## LaAl2Ge2 [P-3m1]
DFT-PBE results
volume: 23 Å3/atom
experiment: volume = 22.43 Å³/atom (diffraction)

## cristobalite-type BPO4 [I-4], -1% uniaxial strain along [110]
DFT-PBE results
volume: 11 Å3/atom
experiment: unstrained BPO4 (I-4): volume = 10.38 Å³/atom (diffraction)

## zinc oxide [F-43m], under uniaxial strain of +1.6% in the [111] direction
PBE+D3(BJ) results
volume: 12 Å3/atom
experiment: unstrained ZnO (P63mc): volume = 11.80 Å³/atom (diffraction)

## BiGaInAg9 [P3m1]
AM05 results
volume: 18 Å3/atom

## Co6LiP4 [P-6m2]
revTPSS results
volume: 11 Å3/atom

## SnAlSr [P-6m2]
DFT-PBEsol results
volume: 28 Å3/atom

## Mo3W2Nb [C2/m], -0.8% (001) biaxial strain
PET-MAD-S 1.6 (machine-learned potential) results
volume: 16 Å3/atom

## strontium digallide [P6/mmm], under uniaxial strain of +1.6% in the [1-100] direction
DFT-PBEsol results
volume: 26 Å3/atom